DFT results

Q: What does r²SCAN give for ordered Ga$_{0.8}$Al$_{0.2}$Sb [Imm2]?
A: The lowest ω$_{opt}$(Γ) (< 0 if imaginary) is 50.06 cm-1, the Tr(κ$_L$)/3 at 300 K is 34.09 W/(m K) and the directionally averaged lattice thermal conductivity at 300 K without isotope scattering is 34.75 W/(m K).

Q: What does LDA give for TiSe (titanium selenide) [P6$_3$/mmc] (under uniaxial strain of -0.5% in the [0001] direction)?
A: The mean density of states in a window of roughly ±0.2 eV centred on E$_F$ is 0.610 states/eV per atom, the Fermi velocity averaged over the Fermi surface is 2.412 10⁵ m/s, the strain-induced change in total energy is 0.523 meV per atom and the uniaxial tensile stress (negative in compression) is -0.995 GPa.

Q: What does GGA-PBEsol give for Mg$_3$Se$_2$Te [I$\bar{4}$m2]?
A: The bulk modulus B$_0$ is 44 GPa.

Task: estimate the GGA-PBEsol result for Pb$_3$Zn$_2$SeTe$_4$ [R3m].
Answer: E$_{form}$ -0.3 eV per atom

Task: estimate the r²SCAN result for Sr$_3$CaRuN$_4$ (strontium calcium ruthenium nitride) [P1].
Answer: E$_{form}$ -0.6 eV per atom

Q: What does HSE give for SrInN (strontium indium nitride) [P4/nmm] (remark: without LO-TO splitting)?
A: The ω$_{max}$(Γ) is 630 cm-1.

Q: What does GGA-PBEsol give for LaYBiTe [Cm]?
A: The mean density of states in a window of roughly ±0.4 eV centred on E$_F$ is 0.484 states/eV per atom.

Measurements on FeGe2 (I4/mcm) find a = 5.899, c = 4.991 Å (Fe2B type) and a density of 7.7 g/cm³ (tetragonal).
Task: estimate the r²SCAN result for FeGe2 [I4/mcm].
Answer: unit cell dimension a 5.927 Å, c lattice constant 4.909 Å, density 7.745 g/cc, avg. NN distance r$_{NN}$ 2.523 Å, shortest bond length from Fe to its first coordination sphere 2.455 Å and largest Fe–ligand distance in the first coordination shell 2.557 Å

Task: estimate the WC result for the Ta-Ru compound TaRu$_3$ [Pm$\bar{3}$m].
Answer: E$_{form}$ -0.2 eV per atom

Q: What does rev-vdW-DF2+U give for Al$_3$VO$_4$Cl$_4$ [Fmm2] (constrained to the Sc$_3$VO$_4$Cl$_4$ lattice)?
A: The net spin moment is 0.2 μ_B/atom.

Q: What does LDA give for the Ti-Zr-Bi compound TiZrBi [I4/mmm]?
A: The mean density of states in a window of roughly ±0.4 eV centred on E$_F$ is 1.162 states/eV per atom.

Experiment gives SiO2 (P3221) a volume of 13.03 Å³/atom (diffraction).
Q: What does r2SCAN+rVV10 give for β-cristobalite SiO$_2$ [I$\bar{4}$2d]?
A: The V/N is 14 Å³ per atom.